Simulation summary

rock-salt MgS (space group Fm-3m) (+2% biaxial strain in the (001) plane, other dimensions held) was studied in HSE06@PBE, where its calculated lowest direct bandgap equals 4.599 eV.
brucite MgH2O2 (space group P-3m1) (at 1.5 GPa) was studied in HSE06@PBE, where its calculated lowest direct bandgap equals 6.652 eV.
Within HSE06 hybrid DFT, rock-salt NaBr (space group Fm-3m) (at 2 GPa) is found to have a calculated lowest direct bandgap of 5.567 eV. In experiments on NaBr (NaCl structure, Fm-3m) at ambient pressure, the band gap is 7.5 eV.
cubic CdF2 (+2.25% biaxial (001) strain at constant perpendicular cell length) was studied in HSE06 hybrid DFT, where its calculated lowest direct bandgap equals 5.638 eV. When unstrained CdF2 (Fm-3m) is measured, the smallest direct gap is 8.4 eV.